Calculated properties

DFT-r2SCAN run on Al3In5P2Sb6 [Pm] finished: mean Al–neighbor distance (4 nearest neighbors) = 2.618 Å, mean In–neighbor distance (4 nearest neighbors) = 2.766 Å
mBEEF run on Gd2S3-type scandium oxide(100) surface, slab thickness = 5.6 Å finished: ionisation energy = 7.2 eV
DFT-HSE06 run on Pd2Au2Cu(110) surface [C2/m], slab thickness = 3.5 Å finished: vacuum work function = 4.4 eV
DFT-HSE06 run on Mg3Pd2Ag3 [P-62m] finished: theoretical electronic band gap = 0.0 eV
DFT-r2SCAN run on TiV6Mo5, (010) thin film, ≈13-Å-thick layer, film plane {110} in the underlying cubic frame finished: average DOS within approximately ±0.2 eV of the Fermi level = 1.128 states/eV per atom
r2SCAN+SOC run on Au2SnBi2 [P21/m], (010) surface, 8.6 Å film finished: vacuum work function = 4.2 eV
DFT-r2SCAN run on YIrSi3 [I4mm], As on the Si site (As_{Si}) (5-fold site), 1/15 substitution finished: substitution energy = 0.1 eV
rev-vdW-DF2 run on LaPd6Si4 [P-6m2] finished: average DOS within approximately ±0.4 eV of the Fermi level = 0.448 states/eV per atom
DFT-PBEsol run on K2CaBr4 [C2/m] finished: wavenumber of the lowest-lying optical phonon at the Brillouin zone centre (negative if imaginary) = 46.06 cm^-1
HISS run on Au3Bi3In2 [Pmmm] (remark: doubtful: it relaxed to a cell whose proportions differ from the given one's by over 8%) finished: average volume per atom = 24 Å^3/atom
DFT-HSE06 run on In2Ga4AlAs7 [R3m], neutral In on the Al site (In_{Al}), 56-atom supercell finished: average outward movement of the atoms coordinating the defect site = 0.122 Å, maximum host-atom displacement Δr_max = 0.142 Å
rVV10 run on ZrSn3S7Se [Pm], ultrathin sheet, 2 ML (remark: doubtful: the gap is so narrow that the bands may be inverted) finished: electron effective mass = 0.40 m_e
DFT-HSE06 run on Ba2ZnSb2 [Cmc21] finished: average volume per atom = 37 Å^3/atom [lab value: Ba2ZnSb2 (Ibam): volume = 35.37 Å³/atom (200 K, diffraction)]
r2SCAN+SOC run on Ta2TiC3 [Pmmm], N on the C site (N_{C}) (site 2 of 4), 4.17% N doping finished: average DOS within approximately ±0.4 eV of the Fermi level = 0.301 states/eV per atom
r2SCAN+SOC run on AuAgCu2(110) surface [Pmmm], slab thickness = 8.8 Å finished: theoretical electronic band gap = 0.0 eV
N12 run on rhombohedral neodymium oxyfluoride [R-3m] finished: magnetization M = 1.0 Bohr magnetons per atom
DFT (LDA) run on Ag2CdGeTe4 [I-4], neutral Ge on the Cd site (Ge_{Cd}), 32-site supercell, all Δμ = 0 relative to the elemental phases (remark: doubtful: it includes the strain energy of another functional's geometry) finished: E_form = 1.4 eV
rVV10 run on 1T-ZrTe2 [P-3m1], Pt substituting for Zr, 1 in 9 finished: a-axis lattice constant = 4.000 Å, lattice constant c = 6.749 Å, avg. dopant–NN distance (6 neighbors) = 2.814 Å, per-atom volume change ΔV/V_0 = -0.586 %
DFT-HSE06 run on half-Heusler LiGaSi(110) surface, slab thickness = 10.3 Å (remark: doubtful: it includes the strain energy of another functional's geometry) finished: surface formation energy = 1.1 J/m²
DFT-HSE06 run on CsAuNH3 [C2/c], Ba on the Cs site (Ba_{Cs}), 1/8 substitution (remark: doubtful: the run may have ended in a false, metastable or unconverged electronic or spin state) finished: theoretical largest gap near E_F = 0.494 eV, net spin magnetization integrated over the cell = 0.253 μ_B, maximum local spin moment = 0.002 μ_B
DFT-r2SCAN run on CaMgAu2, (10-10) thin film, ca. 9 Å thick, in the ordered crystal's own setting finished: vacuum work function = 3.2 eV
PET-OMat-S (machine-learned potential) run on rutile chromium dioxide(100) surface [P42/mnm], slab thickness = 6.6 Å finished: surface formation energy = 1.2 J/m²
AM05 run on Rb2KAu3Bi2 [R-3m], Se substituting for Bi, 1 in 8 finished: theoretical largest gap near E_F = 0.380 eV, theoretical energy gap between occupied and unoccupied states = 0.000 eV
rVV10 run on VSn4Se10 [C2/m], ultrathin sheet, 2 ML finished: mean nearest-neighbour (NN) spacing = 2.672 Å, thickness excluding van der Waals radii = 9.696 Å, average layer-to-layer distance = 6.034 Å
DFT-r2SCAN run on NbWIr3Co3 [Amm2], Mn on the Co site (Mn_{Co}) (site 2 of 2), 1/12 substitution finished: a-axis lattice constant = 4.326 Å, b-axis length = 5.430 Å, lattice constant c = 9.210 Å, avg. dopant–NN distance (12 neighbors) = 2.679 Å, per-atom volume change ΔV/V_0 = 0.626 %
DFT-PBEsol run on SrCu2Sn [R-3m] finished: Debye characteristic temperature from elastic data = 255.3 K
optB86b-vdW run on Mg4Hf4Cu3AgZn4 [P-43m] (remark: doubtful) finished: average DOS within approximately ±0.4 eV of the Fermi level = 0.377 states/eV per atom
vdW-DF3-opt1 run on fluorite-type PtSn2(110) surface [Fm-3m], slab thickness = 11.4 Å finished: average DOS within approximately ±0.2 eV of the Fermi level = 0.454 states/eV per atom
LAK run on LiPd2 [Fd-3m], neutral Li monovacancy (V_{Li}), 24-atom supercell finished: average DOS within approximately ±0.4 eV of the Fermi level = 0.490 states/eV per atom
DFT-PBEsol run on SnGeSe2Te2 [P1] finished: density = 5.300 g/cc, mean nearest-neighbour (NN) spacing = 2.485 Å, a-axis lattice constant = 5.847 Å, b-axis length = 6.093 Å, lattice constant c = 6.749 Å, mean Ge–neighbor distance (4 nearest neighbors) = 2.487 Å
DFT-r2SCAN run on Mn5Fe2Ni3(101) surface [P4/mmm], slab thickness = 11.2 Å finished: average DOS within approximately ±0.2 eV of the Fermi level = 0.448 states/eV per atom, near-E_F spin polarization = -38.59 %, maximum local spin moment = 4.110 μ_B
DFT-HSE06 run on Pt2Pd7 [P-62m], neutral Pt monovacancy (V_{Pt}), 27-atom supercell finished: average DOS within approximately ±0.4 eV of the Fermi level = 1.080 states/eV per atom